First-principles data

orthorhombic Co2N (dicobalt nitride) in Pbcn by r2SCAN meta-GGA => mean atomic volume 8.9 Å^3/atom; vs observed: Co2N (Pnnm): volume = 9.52 Å³/atom (diffraction)
tetragonal ordered Ge0.2Si0.8 in I41/amd by GFN1-xTB (tight binding) => Voigt–Reuss–Hill shear modulus 43.46 GPa, E_VRH 110.8 GPa, elastic constant C11 146.5 GPa, elastic constant C12 38.69 GPa, elastic constant C13 60.67 GPa, elastic constant C33 122.7 GPa; vs observed: Ge0.2Si0.8 (alloy, Fd-3m): Young's modulus = 141 GPa (polycrystal, n-type, spark plasma sintered, nanoindentation)
orthorhombic Al4InP2As3 in Imm2, lattice fixed to that of InGa4P2As3 by r2SCAN meta-GGA => average distance from each atom to its closest neighbor 2.421 Å, avg. NN distance at the Al site (4 neighbors) 2.420 Å
triclinic C6H8O4 in P1 by rVV10 (remark: doubtful) => electron band mass 2.54 m₀
cubic antiperovskite Na3SeH by r2SCAN meta-GGA => formation energy per atom -0.86 eV per atom
monoclinic TiCuTlTe3 in P21/m by r2SCAN meta-GGA => mean atomic volume 27.9 Å^3/atom
tetragonal MnCuSrGe2 in I-4m2, under uniaxial strain of +3% in the [001] direction by HSEsol (remark: doubtful) => mean atomic volume 19.5 Å^3/atom
orthorhombic Sc2S3 (scandium sesquisulfide) in Fddd, under uniaxial strain of +1.6% in the [001] direction by HSE06 hybrid DFT => mean atomic volume 21.5 Å^3/atom
trigonal In3NP2 in P3m1, +1.6% biaxial (0001) strain at constant perpendicular cell length by r2SCAN meta-GGA => strain-induced change in total energy 5.892 meV per atom, average of the two in-plane principal stresses (tension taken as positive) 2.730 GPa
Zr4Ir4Si3Ge in Pm, -4.5% uniaxial strain along [100] by MACE-MPA-0 (machine-learned potential) => strain-induced change in total energy 21.52 meV per atom, uniaxial tensile stress (negative in compression) -9.077 GPa
monoclinic Al5Rh2Ti in Cm by SevenNet-l3i5 (machine-learned potential) => lowest optical-branch frequency at the BZ center (negative for an imaginary mode) 76.68 1/cm
trigonal Ni3Co4Ag in P3m1, (0001) in-plane biaxial strain of -1.5% by HSEsol => computed electronic band gap 0.00 eV
orthorhombic Co4TaTi3Si4 in Pmm2 by MACE-MPA-0 (machine-learned potential) (remark: without LO-TO splitting) => highest phonon wavenumber at q = 0 (without LO–TO splitting) 439 1/cm
C10H4Br4N2 in Cc, at 4 GPa by rVV10 => mean atomic volume 12.6 Å^3/atom; vs observed: C10H4Br4N2 (Cc) at ambient pressure: volume = 15.21 Å³/atom (110 K, diffraction)
rhombohedral Al4HgCaGe2 in R-3m by DFT (PBEsol) => mean atomic volume 20.7 Å^3/atom
TaO2 in I41/a, +4.5% shear strain between [110] and [001] by DFT (PBEsol) => harmonic mean of the directional hole effective masses 1.704 m₀, strain-induced change in total energy 6.908 meV per atom, shearing stress (τ) 4.219 GPa
CdHg3S4 in P-43m, -1.5% biaxial strain in the (110) plane by DFT (PBEsol) => mean atomic volume 25.0 Å^3/atom
hexagonal Al3PtNb2 in P63/mmc, lattice fixed to that of Nb2NiAl3 by r2SCAN-L => density of states within about 0.4 eV of the Fermi energy 0.392 states/eV per atom
tetragonal ZnBaSb2 in P4/nmm, (001) in-plane biaxial strain of +1.6% by r2SCAN meta-GGA (remark: doubtful) => density of states within about 0.2 eV of the Fermi energy 0.125 states/eV per atom
trigonal Cu8Ag in P-31m by GFN1-xTB (tight binding) => mean atomic volume 14.5 Å^3/atom
trigonal InNi2PdSb in P3m1, +3% biaxial (0001) strain at constant perpendicular cell length by LAK => density of states within about 0.2 eV of the Fermi energy 0.536 states/eV per atom
cubic WSi in P213 by DFT (PBEsol) => computed electronic band gap 0.00 eV
TaSSe, freestanding sheet, lattice fixed to that of MoSSe by r2SCAN meta-GGA => average distance from each atom to its closest neighbor 2.479 Å, thickness between the outermost atoms 3.304 Å, avg. NN distance at the Ta site (6 neighbors) 2.501 Å
Cd2Mg3Se5 in I-4m2 by HSE06 hybrid DFT => computed electronic band gap 2.49 eV